## cubic cadmium selenide (F-43m), under biaxial strain of -0.75% in the (111) plane
PBEsol0 results
calculated bandgap: 1.8 eV
measured: unstrained CdSe (zincblende, F-43m): band gap 1.7 eV (300 K)

## spinel MgNi2O4
r2SCAN+rVV10 results
calculated bandgap: 0.0 eV

## InCu3O2 (P2), +2.4% [100] uniaxial strain
WC results
calculated bandgap: 0.0 eV

## K3CuCr2O8 (P-3m1)
DFT-HSE06 results
calculated bandgap: 2.2 eV

## WMo3Te8 (Imm2)
r2SCAN+rVV10 results
calculated bandgap: 0.8 eV

## CaMg2Bi2 (P-3m1), +0.5% [1-100] uniaxial strain
GW (G0W0@PBEsol) results
calculated bandgap: 1.0 eV

## PtPd2NiGe4 (Pm)
RPBE results
calculated bandgap: 0.0 eV

## CuMnSb (I-4m2), -1% [110] uniaxial strain
DFT-PBE results
calculated bandgap: 0.0 eV
measured: unstrained CuMnSb (F-43m): band gap 0 eV (a metal, no gap)